B1WC gives orthorhombic Pb5S3Se2 in Immm a calculated smallest direct gap of 0.757 eV. HISS+SOC gives tetragonal BiSbOS2 in P4/nmm (+1.5% biaxial strain in the (001) plane) a calculated smallest direct gap of 0.588 eV. HSE03 predicts that barium monoferrite (BaFe2S4) has a calculated smallest direct gap of 2.507 eV and a largest spin moment on one atom of 3.663 μB. WC gives orthorhombic MgZnSSe in Pmm2 a calculated smallest direct gap of 1.920 eV. mBJ gives monoclinic Be2Sn2P3As in C2 (+1.2% biaxial strain in the (001) plane) a calculated smallest direct gap of 1.582 eV. DD-PBE0 gives tetragonal Sr4SbPBr2 in I-4m2 (at 2 GPa) a calculated smallest direct gap of 1.883 eV. PBEsol+D3(BJ) predicts that monoclinic In4SeS3 in Cm has a calculated smallest direct gap of 0.663 eV. HSE06 gives rhombohedral SrCaO2 in R-3m a calculated smallest direct gap of 5.157 eV. r2SCAN predicts that monoclinic Pb6S3SeTe2 in C2/m (+3.6% shear strain between [010] and [100]) has a calculated smallest direct gap of 0.761 eV. M11 predicts that NbFeSb in F-43m has a calculated smallest direct gap of 7.013 eV. HSE06+D3 gives P in R-3m (at 2 GPa) a calculated smallest direct gap of 3.030 eV. In the lab, P (black phosphorus (orthorhombic), Cmce) at ambient pressure shows a band gap of 0.33 eV (4.4 K, scanning tunneling spectroscopy). optB88-vdW predicts that trigonal Cs3Ta2BiO9 in P-3m1 has a calculated smallest direct gap of 0.754 eV. HSE06 gives monoclinic BeZn5SSe5 in Pm (at 1.5 GPa) a calculated smallest direct gap of 2.845 eV. LDA predicts that trigonal Bi2STeI2 in P3m1 has a calculated smallest direct gap of 1.174 eV. r²SCAN0 predicts that tetragonal lithium gallium disulfide in I-42d (on the lattice of LiAlS2) has a calculated smallest direct gap of 5.273 eV. Experiment gives LiGaS2 (Pna21) an optical gap of 4.02 eV (at 80 K, from a Tauc plot of absorption, on a single crystal). vdW-DF-cx gives triclinic Sr2Si3GeO10 in P-1 (on the lattice of Ca2Si3GeO10) a calculated smallest direct gap of 4.750 eV.